First-principles data

Compound	Space group	System	measured	Method	Remark	Result
KNa2GaH6	Fm-3m	-	-	BLYP	doubtful: it includes the strain energy of another functional's geometry	mixing energy relative to K3GaH6 and Na3GaH6 in the Fm-3m structure 105.8 meV/atom
Cd4HgSSe4	Imm2	(100) surface, 4.3 Å film	-	HSE06	-	E_vac − E_VBM 6.23 eV
AgInSn2	P4/mmm	-	-	rev-vdW-DF2	-	density of states N(E) averaged over approximately EF ± 0.4 eV 0.392 states/eV per atom
Hg2TeBr3	P21/c	In substituting for Hg (4-fold site), 6.25% In	undoped Hg2TeBr3 (P21/c): band gap 2.03 eV (optical absorption edge)	GW (G0W0@r2SCAN)	-	theoretical largest eigenvalue gap in the neighborhood of the Fermi level 1.647 eV; theoretical HOMO-LUMO energy gap ΔEHL 1.068 eV
KLa2TaO6	R3	Mo_Ta defect, on 1 of 4 sublattice sites	-	DD-r2SCANH	-	theoretical HOMO-LUMO energy gap ΔEHL 2.767 eV; net spin magnetisation per cell 1 μ_B; largest atomic spin magnetic moment 0.782 μ_B
TlIn4I5	C2/m	neutral In vacancy (site 2 of 2), 30-atom cell	-	HSE06	-	theoretical largest eigenvalue gap in the neighborhood of the Fermi level 1.576 eV; theoretical HOMO-LUMO energy gap ΔEHL 0.000 eV
TiVO3	R-3	F_O defect, on 1 of 24 sublattice sites	-	r2SCAN	-	unit-cell edge length a 5.067 angstrom; lattice parameter c 14.04 angstrom; mean distance between the dopant and its 4 nearest neighbours 2.160 angstrom; relative change in volume per atom 0.785 %
Zr2Ta2Rh	I4/mmm	-	-	r2SCAN	-	unit-cell edge length a 3.333 angstrom; lattice parameter c 16.83 angstrom; volumetric mass density 11.50 g cm⁻³; average nearest-neighbour interatomic distance 2.838 angstrom; minimum nearest-neighbour distance 2.804 angstrom
Ba2LaRhO6	Fm-3m	-	-	MACE-MPA-0 (machine-learned potential)	-	VRH shear modulus G 39.63 GPa; polycrystalline Young's modulus (Hill) 106.5 GPa; C11 207.7 GPa; C12 67.22 GPa; C44 26.47 GPa; Poisson's ratio (Hill) 0.344
TaWSi4	C2/m	-	-	HSE06	-	density of states N(E) averaged over approximately EF ± 0.4 eV 0.204 states/eV per atom
In4GaAl3N8	Pm	Al_i^{0} defect, 32-atom cell, chemical potentials of the pure elements	-	PET-OMat-S (machine-learned potential)	-	energy of formation 3.10 eV
periclase (MgO)	-	-	band gap 7.8 eV (direct)	DD-PBE0	-	theoretical largest eigenvalue gap in the neighborhood of the Fermi level 8.000 eV; theoretical HOMO-LUMO energy gap ΔEHL 8.000 eV
CdO	Fm-3m	Pb_Cd defect, on 1 of 16 sublattice sites	-	r2SCAN	-	ΔE_sub 0.63 eV
RhPt3	P4/mmm	-	-	MACE-MPA-0 (machine-learned potential)	-	V/N 15.3 Å^3/atom
chalcopyrite AgGaS2	I-42d	-	band gap 2.75 eV (298 K)	evGW@r2SCAN	-	theoretical largest eigenvalue gap in the neighborhood of the Fermi level 2.359 eV; theoretical HOMO-LUMO energy gap ΔEHL 2.359 eV
BaCaZn	I4mm	-	-	PET-OMAD-S (machine-learned potential)	-	formation energy -0.10 eV/atom
ReSTe	P-1	-	ReSTe (F-43m): volume 21.19 Å³/atom (diffraction)	r2SCAN+D3(BJ)	-	V/N 22.0 Å^3/atom
TaVFe	P4/nbm	-	-	LDA	-	density of states N(E) averaged over approximately EF ± 0.4 eV 1.328 states/eV per atom
epsilon-Ti2N	P42/mnm	-	-	r2SCAN	-	density of states N(E) averaged over approximately EF ± 0.4 eV 0.469 states/eV per atom
Mo3Ru	Pm-3n	V_Mo^{0} defect, calculated in a cell of 32 atoms	-	HSE06	-	density of states N(E) averaged over approximately EF ± 0.4 eV 0.808 states/eV per atom
CdAl4SbAs3Se	Pm	-	-	HSE06	-	formation energy -0.57 eV/atom
YRhInGa4	P4/mmm	neutral Y vacancy, 28-atom cell	-	r2SCAN	-	density of states N(E) averaged over approximately EF ± 0.4 eV 0.317 states/eV per atom
ordered Ga0.8Al0.2Sb	I-4	(100) surface plane, 9.7 Å thin film	-	PBEsol	-	average nearest-neighbour interatomic distance 2.678 angstrom; film thickness (nucleus to nucleus) 8.470 angstrom; minimum nearest-neighbour distance 2.625 angstrom
TiO2-II	Pbcn	Re substituting for Ti, 1 in 8	-	mBEEF	-	net spin magnetisation per cell 3 μ_B; largest atomic spin magnetic moment 2.255 μ_B
CuIn2S2Se2	C2	neutral S vacancy, 35-atom cell, from the pure elements	-	r2SCAN+D3(BJ)-ATM	doubtful: it includes the strain energy of another functional's geometry	energy of formation 1.30 eV
Ru5RhPt2	P3m1	-	-	r2SCAN	-	V/N 14.0 Å^3/atom
rock salt YN	-	Zr_Y defect, on 1 of 27 sublattice sites	-	r2SCAN+D3(BJ)+SOC	doubtful: it includes the strain energy of another functional's geometry	ΔE_sub -0.37 eV
Sn4S6SeTe	P3m1	-	-	rVV10	-	density of states N(E) averaged over approximately EF ± 0.4 eV 0.211 states/eV per atom
Pb3SnSe4	C2/m	(010) surface plane, 6.4 Å thin film	-	HISS+SOC	doubtful	E_vac − EF 4.05 eV
ZrNbSe3Te	Pm	-	-	HSE06	-	theoretical VBM–CBM gap 0.00 eV
Pb2CdSSe2	Imm2	-	-	r2SCAN	doubtful	electron band mass 0.23 m₀
MnFe2Co2	P-1	-	-	MACE-MPA-0 (machine-learned potential)	-	V/N 11.5 Å^3/atom